DFT results

compound & symmetry & system & theory & remark & result & experiment \\
\hline
tetragonal LaNbSe$_4$ & P$\bar{4}$m2 & at 4.5 GPa & PBE & - & electronic density of states near the Fermi level (within about 0.2 eV) 0.325 states/eV per atom & - \\
rhombohedral Rb$_2$WCl$_3$I$_3$ & R3m & - & PBEsol & - & electronic density of states near the Fermi level (within about 0.2 eV) 1.139 states/eV per atom & - \\
trigonal TaMoS$_2$Se$_2$ & P3m1 & - & r2SCAN & - & electronic density of states near the Fermi level (within about 0.2 eV) 0.411 states/eV per atom & - \\
rhombohedral Nb$_2$FePt$_3$ & R$\bar{3}$m & - & PBEsol & not the ground state & electronic density of states near the Fermi level (within about 0.2 eV) 1.298 states/eV per atom; spin polarisation near the Fermi level -16.97 %; maximum local spin moment 2.291 Bohr magnetons & - \\
Ti6BSi2 & P-62m & +1.6% biaxial strain in the (0001) plane & WC & - & electronic density of states near the Fermi level (within about 0.2 eV) 0.640 states/eV per atom & - \\
monoclinic Ag$_2$Cu$_3$InSn$_2$ & Pm & - & PW91 & - & electronic density of states near the Fermi level (within about 0.2 eV) 0.342 states/eV per atom & - \\
tetragonal Ga$_2$Ir & P4/mmm & on the lattice of Ga2Cu & PBEsol & - & electronic density of states near the Fermi level (within about 0.2 eV) 0.430 states/eV per atom; Fermi velocity averaged over the Fermi surface 7.198 10⁵ m/s & - \\
trigonal GaAl$_2$ & P$\bar{3}$m1 & - & PBEsol & - & electronic density of states near the Fermi level (within about 0.2 eV) 0.387 states/eV per atom; Fermi velocity averaged over the Fermi surface 14.36 10⁵ m/s & - \\
Pb2NI & R-3m & - & LDA & - & electronic density of states near the Fermi level (within about 0.2 eV) 0.169 states/eV per atom; Fermi velocity averaged over the Fermi surface 4.914 10⁵ m/s; G$_{VRH}$ 20.50 GPa; modulus of elasticity (Hill average) 55.32 GPa; C$_{11}$ 81.38 GPa; C$_{12}$ 50.64 GPa & - \\
CeSb & Fm-3m & - & PBE & doubtful & electronic density of states near the Fermi level (within about 0.2 eV) 3.502 states/eV per atom; spin polarisation near the Fermi level 87.50 % & - \\
NiAs-type PtSn & P63/mmc & -3% uniaxial strain along [11-20], other dimensions held & optB88-vdW & - & electronic density of states near the Fermi level (within about 0.2 eV) 0.397 states/eV per atom; Fermi velocity averaged over the Fermi surface 9.095 10⁵ m/s; strain-induced change in total energy 9.865 meV per atom; uniaxial stress (+ tensile, − compressive) -4.981 GPa & - \\
Nd2CuO4 & I4/mmm & -0.75% biaxial strain in the (001) plane & PBEsol & - & electronic density of states near the Fermi level (within about 0.2 eV) 1.688 states/eV per atom; spin polarisation near the Fermi level 95.55 %; maximum local spin moment 2.747 Bohr magnetons; strain-induced change in total energy 1.849 meV per atom; mean in-plane stress (negative in compression) -3.146 GPa & Nd2CuO4 (I4/mmm): ordered moment 1.3 μB (for Nd, roughly, at 0.4 K, by neutron scattering, on a single crystal) \\
rocksalt CrN & - & - & PBEsol & not the ground state & electronic density of states near the Fermi level (within about 0.2 eV) 1.168 states/eV per atom; Fermi velocity averaged over the Fermi surface 2.490 10⁵ m/s; spin polarisation near the Fermi level 56.08 %; G$_{VRH}$ 98.54 GPa; modulus of elasticity (Hill average) 255.8 GPa; C$_{11}$ 442.1 GPa & Young's modulus 400 GPa (298 K); CrN (Fm-3m): C11 540 GPa (film, X-ray diffraction strain analysis of a polycrystalline coating) \\
Ca2SnPBr3 & P4/mmm & - & PBEsol & - & electronic density of states near the Fermi level (within about 0.2 eV) 0.114 states/eV per atom & - \\
high-temperature hexagonal CsCuCl$_3$ & - & - & r2SCAN+rVV10 & - & electronic density of states near the Fermi level (within about 0.2 eV) 0.749 states/eV per atom; spin polarisation near the Fermi level -100 %; maximum local spin moment 0.567 Bohr magnetons & CsCuCl3 (phase not stated): ordered moment 0.58 μB (for Cu, 4.2 K, neutron diffraction) \\
TiMo & Cmmm & +3.38% shear strain between [100] and [010] & LDA & - & electronic density of states near the Fermi level (within about 0.2 eV) 1.061 states/eV per atom; Fermi velocity averaged over the Fermi surface 4.928 10⁵ m/s; strain-induced change in total energy 2.692 meV per atom; shear stress component 1.652 GPa & - \\